Within SCAN, ordered Ge0.9375Si0.0625 (P3m1) (+2.4% biaxial strain in the (0001) plane) is found to have a half-trace of the in-plane stress tensor (compression negative) of 3.823 GPa.
Within PET-OMat-S (machine-learned potential), VO2(B) (C2/m) (-0.8% biaxial strain in the (001) plane) is found to have a volume of 11.9 Å³/atom. When unstrained VO2 (C2/m) is measured, the volume is 11.42 Å³/atom (diffraction).
Mg2Cu4S3Se3 (P3m1) was studied in PET-MAD-S 1.6 (machine-learned potential) (remark: without LO-TO splitting), where its highest optical phonon frequency at Γ equals 372 cm-1.
ordered Hf0.25Ti0.75O2 (P2) (+3% biaxial strain in the (001) plane, other dimensions held) was studied in r²SCAN (remark: doubtful), where its CBM effective mass equals 3.20 m₀.
Within GGA-PBEsol, ordered GeS0.5Te0.5 (Pm) (+4.5% shear strain between [001] and [010]) (remark: without LO-TO splitting) is found to have a highest optical phonon frequency at Γ of 245 cm-1.
BiTeCl (P63mc) (+3% biaxial strain in the (0001) plane) was studied in LDA, where its theoretical minimum direct band gap equals 0.899 eV. Measurements on unstrained BiTeCl (polar hexagonal layered, P63mc) find a band gap of 0.7 eV (optical spectroscopy).
Within PET-MAD-S 1.6 (machine-learned potential), Sc3CdC (Pm-3m) is found to have a bulk modulus K of 92 GPa.
Within r²SCAN, Na2VF6 (P-3m1) is found to have a total magnetic moment per atom of 0.11 μB/atom.
Within LDA, Au2PdSn (P-6m2) is found to have a DOS within ~0.2 eV of E_F of 0.470 states/eV per atom.
Within PET-OMat-S (machine-learned potential), TiNbRu2 (P4/mmm) (-2.25% uniaxial strain along [110]) is found to have a lowest optical phonon frequency at Γ (imaginary shown as negative) of 128.6 cm-1.
Within r²SCAN, GaBP2 (R3m) (-1.5% biaxial strain in the (0001) plane) is found to have a theoretical E_g of 0.48 eV.
Within MACE-MPA-0 (machine-learned potential), cubic SrTiO3 is found to have a lowest optical phonon frequency at Γ (imaginary shown as negative) of -123.3 cm-1.